First-principles data

According to WC, CuGaSiTe4 (space group I-4) has an average electron effective mass of 0.38 mₑ.

At the WC level, chalcopyrite ZnGeP₂ shows a harmonic average of the effective mass of holes over crystal directions of 0.195 mₑ. In experiments on ZnGeP2 (I-42d), the hole mass is 0.5 m_e (chalcopyrite).

According to r2SCAN+rVV10, TaW₅Re (space group Fmm2) has a density of states N(E) averaged over approximately E_F ± 0.2 eV of 0.547 states/eV per atom.

At the M06-SX level, ZnSnAsP (space group I212121) (+3.6% uniaxial strain along [100], other dimensions held) shows a calculated VBM–CBM gap of 1.04 eV.

According to PBEsol, MgCoAu₂B (space group P4/mmm) has a magnetic moment of 0.17 μB per atom.

At the r2SCAN level, Lu₃RuGa₂Zn₃ (space group P6̄2m) shows an elastic tensor component C44 of 60.97 GPa and a longitudinal sound velocity v_l (polycrystalline) of 3.860 km s⁻¹.

According to HSE06+D3, Bi₂Sb₂STe₅ (space group R3m) has an average volume per atom of 31.9 Å³ per atom.

According to PBEsol, SrCu₃O₄ (space group Cmmm) has a ΔE_f of -1.15 eV atom⁻¹.

According to r2SCAN, CaPd₆Bi (space group Cmmm) has a density of states N(E) averaged over approximately E_F ± 0.4 eV of 0.429 states/eV per atom.

According to PBEsol, Ni3In2Te2 (space group C2/m) (+1% biaxial strain in the (100) plane) has an average volume per atom of 19.0 Å³ per atom.

At the SevenNet-l3i5+D3(BJ) (machine-learned potential) level, CaInAlSe₄ (space group I4̄) (ε_biax = -2% in the (100) plane) shows an average volume per atom of 27.1 Å³ per atom.

According to HSE06, BiAs₂InSe₂Te₄ (space group Pm) (ε_biax = +3% in the (001) plane) has a calculated smallest valence-to-conduction band gap at the same k-point of 0.661 eV.

According to HSE06, Na4CdAs2 (space group R-3m) (+2.4% biaxial strain in the (0001) plane, other dimensions held) has a mean NN distance of 2.805 angstrom, a minimum distance from As to its nearest neighbors of 2.498 angstrom and a d_max from As to its first coordination shell of 2.498 angstrom.

According to HSE06, fergusonite YNbO₄ (space group C2/c) (+2.25% shear deformation between [100] and [010]) has a calculated VBM–CBM gap of 5.29 eV. Experiment gives unstrained YNbO4 (C2/c) an optical gap of 4.3 eV (luminescence excitation spectrum).

At the r2SCAN level, Mg₂ZrGeO₆ (space group R3) shows a calculated VBM–CBM gap of 4.73 eV.

According to RPA@r2SCAN, SiZr2N (space group Immm) has a ΔE_f of -0.55 eV atom⁻¹.

At the TM level, Ge₂PbC₂ (space group Ima2) (remark: doubtful: it includes the strain energy of another functional's geometry) shows a ΔE_f of 0.72 eV atom⁻¹.

According to EAM (force field), Ag₉Au (space group Pmmm) (remark: without LO-TO splitting) has a highest optical phonon frequency at Γ of 173 1/cm.

According to M06-2X, HfO2 (space group Pmn21) has a calculated VBM–CBM gap of 8.53 eV. As measured, HfO2 (phase not stated) has a band gap of 5.8 eV.

According to PET-OMat-S (machine-learned potential), MgTaPtAu (space group P4/mmm) has an average volume per atom of 17.0 Å³ per atom.

According to BEEF-vdW, Zr₅W₄ (space group I4/mmm) has a density of states N(E) averaged over approximately E_F ± 0.2 eV of 1.150 states/eV per atom.

According to HSE06+D3, C4H8N2O2Se (space group P-1) (+3% uniaxial strain along [010]) (remark: doubtful: the differences between the cells may be largely numerical noise or rounding) has an energy difference ΔE with respect to the unstrained lattice of 0.020 meV/atom.

At the MACE-MPA-0 (machine-learned potential) level, CrAlF6 (space group Fm-3m) shows a bulk elastic modulus of 111 GPa.

According to HSE06+D3, P (space group R3̄m) (+2.4% [0001] uniaxial strain, lateral dimensions fixed) has a calculated smallest valence-to-conduction band gap at the same k-point of 4.178 eV, an energy difference ΔE with respect to the unstrained lattice of 0.332 meV/atom and a stress along the uniaxial loading direction (positive for tension) of 0.175 GPa. Measurements on unstrained P (black phosphorus (orthorhombic, layered), Cmce) find a band gap of 0.28 eV (12 K, FTIR reflectivity).

At the HSE06 level, BiVSe₄ (space group Pnna) (constrained to the BiTaSe₄ lattice) shows a calculated VBM–CBM gap of 0.00 eV.

At the PBEsol level, Cu₆V₂S₄TeSe₃ (space group Cm) (ε_biax = -0.5% in the (001) plane) shows an average volume per atom of 20.3 Å³ per atom.

At the MACE-MPA-0 (machine-learned potential) level, FeCo₃Al₂ (space group P4/mmm) shows an average volume per atom of 11.7 Å³ per atom.

At the MACE-MPA-0 (machine-learned potential) level, Na₅CuAs₂ (space group R3̄m) (remark: without LO-TO splitting) shows a highest optical phonon frequency at Γ of 277 1/cm.

At the HSE06 level, BaSbO₃ (space group C2/m) shows a lattice parameter a of 10.36 angstrom, a cell parameter along the b axis of 5.978 angstrom, a unit-cell parameter c of 6.002 angstrom, a ρ of 6.728 g/cm³, a mean NN distance of 2.185 angstrom and an interaxial angle β in the conventional cell of 125.3 degrees.

At the PET-OMat-S (machine-learned potential) level, Fe₆Al₂N (space group P4/mmm) shows a G_VRH of 81.03 GPa, a Hill-averaged Young's modulus of 204.1 GPa, an elastic tensor component C11 of 258.0 GPa, an elastic tensor component C12 of 65.35 GPa, an elastic tensor component C13 of 111.2 GPa and an elastic tensor component C33 of 183.8 GPa.

At the DSH level, HAlSO₅ (space group C2/c) shows a calculated VBM–CBM gap of 10.80 eV.

At the MACE-MPA-0 (machine-learned potential) level, CdSc₂Ni (space group P4/mmm) shows a bulk elastic modulus of 76 GPa.